First-principles data

Al2TaZn in I-4m2
functional: hybrid DFT (HSE06)
remark: without LO-TO splitting
highest zone-center phonon frequency: 370 cm-1

C3H9ClSi in P2_1/m
functional: rVV10
formation energy: -0.38 eV/atom

BaMn2NP in Cmcm, at 5 GPa
functional: MACE-MPA-0 (machine-learned potential)
remark: not the ground state
volume: 14.8 Å³/atom

ordered TaCoSi0.5Ge0.5 in Pm
functional: r2SCAN+rVV10
density of states within about 0.2 eV of the Fermi level: 0.678 states/eV per atom

ordered Ba0.5Ca0.5Se0.5Te0.5 in P2_1/m, Pm atomic arrangement with 50% mixed pairs
functional: DFT-PBEsol
energy relative to the R3m order: -1.800 meV/atom

Se3Y2 in P-3m1, shear strain of +0.75% between the [1-100] and [0001] directions
functional: DFT-PBEsol
hole mass (harmonic mean over directions): 0.258 m_e
median energy of the optical transitions: 4.259 eV
energy relative to the unstrained cell: 0.172 meV/atom
shear stress: 0.285 GPa

Al4Co3Ni in Im-3m
functional: PBEsol+DMFT
calculated band gap: 0.00 eV

Au2GaMg in P6_3/mmc, biaxially strained by +1% in the (11-20) plane
functional: PET-OMat-S (machine-learned potential)
volume: 18.9 Å³/atom
experiment: unstrained Au2GaMg (P63/mmc): volume 17.91 Å³/atom (297 K, diffraction)

As2O7Sn in P6_3/m
functional: SevenNet-0+D3(BJ) (machine-learned potential)
formation energy: -1.33 eV/atom

ordered InAl0.5Ga0.5Se3 in R3m
functional: r2SCAN+D3(BJ)
lattice constant a: 3.917 Å
lattice constant c: 57.38 Å
density: 5.228 g/cm³
mean distance to the nearest neighbour: 2.488 Å
shortest distance from Ga to its first shell of neighbours: 2.341 Å
longest distance from Ga to its first shell of neighbours: 2.489 Å

Co3Ni2 in R-3m
functional: MACE-MPA-0 (machine-learned potential)
volume: 10.9 Å³/atom

alpha-CTa2, biaxially strained by +3% in the (11-20) plane
functional: GW (G0W0 from PBEsol)
remark: doubtful
mean Fermi velocity: 3.610 10⁵ m/s

CCoEr in P4_2/mmc, uniaxial strain ∥ [100]: +0.8%
functional: MACE-MPA-0 (machine-learned potential)
volume: 14.7 Å³/atom

C8H4N2 in P21/c
functional: rVV10
volume: 10.9 Å³/atom
experiment: volume 11.77 Å³/atom (293 K, diffraction)

AuCs5O2Se in P4/mmm
functional: DFT-PBEsol
shear modulus (Hill average): 8.25 GPa
Young's modulus (Hill average): 21.97 GPa
elastic constant C11: 37.74 GPa
elastic constant C12: 8.52 GPa
elastic constant C13: 13.89 GPa

FeLa2O4 in I4/mmm
functional: DFT-PBEsol
density: 7.269 g/cm³
mean distance to the nearest neighbour: 2.131 Å
lattice constant a: 3.756 Å
lattice constant c: 12.88 Å
mean distance from the Fe site to its 4 nearest neighbours: 1.878 Å

C18H8N4O2 in C2/m, at 1.5 gigapascals
functional: SevenNet-0+D3(BJ) (machine-learned potential)
remark: doubtful: it relaxed to a cell whose proportions differ from the given one's by over 8%
volume: 8.6 Å³/atom
experiment: C18H8N4O2 (C2/m) at ambient pressure: volume 10.04 Å³/atom (296 K, diffraction)

rock-salt NaCl in Fm-3m
functional: DFT-PBEsol
volume: 22.1 Å³/atom
experiment: volume 22.43 Å³/atom (298 K, diffraction)

PtRu in P4/mmm, shear strain of +3.38% between the [001] and [100] directions
functional: GW (G0W0 from PBE)
density of states within about 0.2 eV of the Fermi level: 1.376 states/eV per atom
mean Fermi velocity: 4.633 10⁵ m/s

Al5CoNi4 in P3m1, biaxially strained by -2.4% in the (0001) plane
functional: DFT (LDA)
volume: 11.7 Å³/atom

tetragonal YNbO4 in I41/a
functional: vdW-DF3-opt2
mean electron effective mass: 2.15 m_e

PrCuAl3 in I4mm
functional: DFT-PBEsol
formation energy: -0.41 eV/atom

CuGdO2 in R-3m
functional: DFT (r2SCAN)
net magnetic moment: 1.75 μB/atom

RhBi2 in C2/m
functional: DFT-PBEsol
volume: 24.4 Å³/atom
experiment: RhBi2 (P21/c): volume 24.14 Å³/atom (diffraction)